{"formula": "Be2Ga5P5Se2", "sg": "Pmn21", "xc": "HSE06 with spin-orbit coupling where it matters, averaged at 300 K, over all directions", "mean hole mass in HSE06 [mₑ]": 0.38}
{"formula": "CrPO4", "sg": "C2/m", "xc": "DFT-r2SCAN", "volume [Å³ per atom]": 10, "observed": "CrPO4 (Imma): volume 11.74 Å³/atom (diffraction)"}
{"formula": "LaYAl2O6", "sg": "Pmn21", "case": "(111) surface", "xc": "DFT-r2SCAN", "surface energy [J/m²]": 1.7}
{"formula": "Mn2InSbO6", "sg": "#146", "xc": "r²SCAN+U", "density [g/cm³]": 6.16, "energy above competing phases [meV/atom]": 17}
{"formula": "MgRhGa2", "sg": "#225", "xc": "DFT-r2SCAN", "net magnetic moment [μB per atom]": 0.0}
{"formula": "CsTi3InBi4", "sg": "#191", "xc": "r²SCAN+rVV10, with faces that a learned potential relaxed and DFT didn't", "formation energy of a 5 nm particle, from slabs that a learned potential relaxed and DFT didn't [eV per atom]": -0.195}
{"formula": "Ga4Nb3O14", "sg": "#2", "xc": "DFT-HSE06", "computed least direct gap [eV]": 2.11}
{"formula": "La7Au3", "sg": "#186", "xc": "DFT-r2SCAN", "volume [Å³ per atom]": 32}
{"formula": "Y3C2", "sg": "#12", "case": "dilute O dopant", "xc": "DFT-r2SCAN", "heat of solution of O on C's site [eV]": -7.05, "heat of solution of O on C's site at saturation [eV]": -0.48, "change of volume by one atom of O on C's site [Å³]": -5.8}
{"formula": "Ta2WB2C2", "sg": "#194", "xc": "DFT-r2SCAN", "density [g/cm³]": 13.12, "cohesive energy [eV/atom]": 7.61, "states at Fermi level [per eV per atom]": 0.57}
{"formula": "MnSn3", "sg": "#2", "xc": "DFT-r2SCAN", "mean energy of a set of vacancies [eV]": 0.62}
{"formula": "LiCa6Cu22", "sg": "#225", "xc": "DFT-r2SCAN", "formation energy [eV per atom]": -0.1}
{"formula": "Ba2ZnPoO6", "sg": "Fm-3m", "xc": "DFT-HSE06", "computed band gap [eV]": 0.7}
{"formula": "Y2MnOs3", "sg": "#194", "xc": "DFT-r2SCAN", "bulk modulus [GPa]": 172}
{"formula": "ScAsS (101) surface", "sg": "#129", "xc": "DFT-r2SCAN", "work function [eV]": 5.2}
{"formula": "WSeS", "sg": "P321", "xc": "optB86b-vdW", "barrier to sliding [meV/Å²]": 0.14, "barrier to sliding, at the harder gap if there are two [meV/Å²]": 0.20}